Computed values

CaBi2(001) (Cmcm), thickness t = 11.3 Å / GGA-PBEsol / nearest-neighbor distance averaged over all atoms: 3.202 Å / distance between the top and bottom atomic planes of the slab: 9.210 Å / shortest interatomic distance: 3.019 Å
InGaAlBSb4(010) (Cm), thickness t = 4.3 Å / GGA-PBE / CBM depth below vacuum: 3.9 eV
VRuO4(010) (P21/c), thickness t = 9.5 Å / GGA-PBE (remark: doubtful: it includes the strain energy of another functional's geometry) / E_surf: 0.8 J m-2
YPbPS (P4/mmm) / rev-vdW-DF2 / electronic density of states near the Fermi level (within about 0.2 eV): 0.055 states/eV per atom
Co2NiSi6(10-10) (P-3m1), thickness t = 13.0 Å / DFT-LDA / electronic density of states near the Fermi level (within about 0.2 eV): 0.365 states/eV per atom
WMo2S3Se3 (Cm), neutral V_Mo defect (next to 2 S and 4 Se), simulation box of 27 atoms / PBE+D3(BJ) / computed widest gap in the density of states around EF: 0.546 eV / computed highest occupied to lowest unoccupied eigenvalue gap: 0.000 eV
HgZnTe2 (P-4m2), Bi_Te defect, Bi doping level: 5% / HSE06 hybrid DFT (remark: doubtful) / M_tot per cell: 1 Bohr magnetons
SrCu4As2 (R-3m), Si_As defect, Si doping level: 25% / r2SCAN meta-GGA / lattice constant a: 4.128 Å / unit-cell edge length c: 23.84 Å / average bond length at the dopant site (10 nearest neighbors): 2.716 Å / volumetric strain based on volume per atom: -0.600 %
MgZn3O4(010) (Cm), thickness t = 4.9 Å / r2SCAN meta-GGA / ionization potential: 5.9 eV
Mg6AsP3 (R-3m) / GGA-PBEsol / computed Eg: 0.5 eV
TeO3 (C2/m) / PBE+D3(BJ) / static k value: 7
Ga3AsSb2 (Cm), neutral V_Ga defect (next to 1 As and 3 Sb), simulation box of 30 atoms / WC (remark: doubtful) / M_tot per cell: 0.494 Bohr magnetons / largest on-site spin moment: 0.062 Bohr magnetons
CsCd4As3 (R-3m) / DFT-LDA / electronic density of states near the Fermi level (within about 0.4 eV): 0.101 states/eV per atom
GaAlO3(10-11) (R-3), thickness t = 12.1 Å / HSE06@PBE / computed smallest valence-to-conduction band gap at the same k-point: 4.568 eV; vs experiment: GaAlO3 (alloy, R-3c): band gap = 6.45 eV (film, XPS energy-loss onset)
GaAl2N3 (P3m1), Sc_Al defect (site 4 of 4), Sc doping level: 25% / HSE03 / computed widest gap in the density of states around EF: 3.757 eV / computed highest occupied to lowest unoccupied eigenvalue gap: 3.757 eV; vs experiment: GaAl2N3 (alloy, P63mc): band gap = 4.87 eV (film, optical transmittance and reflectance)
Si2CGe(11-20) (R3m), thickness t = 6.7 Å / r2SCAN meta-GGA / electronic density of states near the Fermi level (within about 0.2 eV): 0.256 states/eV per atom
LaSb2 (Cmce) / GGA-PBE (remark: doubtful) / electronic density of states near the Fermi level (within about 0.4 eV): 0.404 states/eV per atom
In6P3Sb2As(010) (Cm), thickness t = 19.5 Å / PW91 / CBM depth below vacuum: 4.2 eV
Sc4AlInN6 (Cmmm), neutral V_N defect (site 1 of 4), relative to the pure elements, supercell of 24 atoms / LAK (remark: doubtful: it includes the strain energy of another functional's geometry) / defect formation energy: 2.7 eV
CoH (Fm-3m) / r2SCAN meta-GGA / electronic density of states near the Fermi level (within about 0.4 eV): 0.463 states/eV per atom / spin polarization near the Fermi level: -58.20 % / largest on-site spin moment: 1.435 Bohr magnetons; vs experiment: ordered moment = 1.3 μB (powder, for Co)
SiGe (P3m1), neutral Ge_i defect, 32-atom supercell, Ge-rich conditions / GGA-PBE (remark: doubtful: it includes the strain energy of another functional's geometry) / defect formation energy: 3.9 eV
SnSi3 (R3m) / r2SCAN meta-GGA / E_f: 0.1 eV/atom
WSiC2 (P3m1) / GGA-PBEsol / lattice constant a: 3.083 Å / unit-cell edge length c: 11.10 Å
ZrNbC2 (R-3m) / GGA-PBE / E_f: -0.8 eV/atom